Hf3Zr3Ti2O16 [C2] (+0.5% biaxial strain in the (010) plane) was studied in PBE, where its distance from titanium to the furthest atom in its first coordination sphere equals 1.916 Å and its ε⊥ (normal to the (010) plane) equals -0.358 %.
A sheet of CrSiTe3 was studied in PBEsol, where its EA equals 4.57 eV.
Within rigid-ion Morse (force field), TiO2(B) [C2/m] (remark: doubtful: it relaxed to a cell whose proportions differ from the given one's by over 8%) is found to have a V/N of 12.3 Å3/atom. Measurements on TiO2 (P42/mnm) find a volume of 10.40 Å³/atom (diffraction).
ordered Hf₀.₇₅Ti₀.₂₅N [#221] (+2% biaxial strain in the (111) plane, other dimensions held) was studied in r2SCAN, where its average nearest-neighbour interatomic distance equals 2.259 Å, its shortest Hf–neighbor distance in the first coordination shell equals 2.259 Å and its distance from hafnium to the furthest atom in its first coordination sphere equals 2.259 Å.
Within LDA, VFe₂Be [#225] (on the lattice of VFe2Al) is found to have a density of states within about 0.2 eV of the Fermi energy of 0.869 states/eV per atom, an average electron speed at the Fermi level of 2.211 10⁵ m/s, a spin polarisation in the vicinity of the Fermi level of -68.57 % and a highest spin moment of any atom of 0.560 Bohr magnetons.
Within Tersoff (force field), SiO₂ [#182] (+2.4% biaxial strain in the (0001) plane) is found to have an E(ε) − E(0) of 7.272 meV atom⁻¹ and a mean in-plane normal stress in the tension-positive convention of 3.007 GPa.
Ba₂SrHf₃O₉ [#65] was studied in PBE, where its V/N equals 14.5 Å3/atom.
SrO₂ [#139] was studied in PBE, where its theoretical density equals 4.562 g/cm3, its average nearest-neighbour interatomic distance equals 1.886 Å, its cell parameter a equals 3.572 Å, its c-axis length equals 6.825 Å and its first-shell ⟨d⟩ at the O site equals 1.510 Å. Measurements on it find a density of 4.71 g/cm³ (tetragonal, X-ray density) and a = 3.54, c = 6.55 Å (C11, CaC2 type).
Ti₂CoCu [#99] was studied in PET-OMat-S (machine-learned potential), where its formation energy equals -0.16 eV/atom.
An ultrathin sheet of GaSe (+4% biaxial strain in its plane) was studied in HSE06, where its calculated energy band gap equals 2.12 eV.
Ga₃AlN₂P₂ [#8] (-2.4% uniaxial strain along [010], other dimensions held) was studied in PET-OMat-S (machine-learned potential), where its E(ε) − E(0) equals 6.042 meV atom⁻¹ and its tension-positive uniaxial stress equals -5.135 GPa.
PdNi₃Ge₄ [#6] was studied in PBEsol, where its formation energy equals -0.39 eV/atom.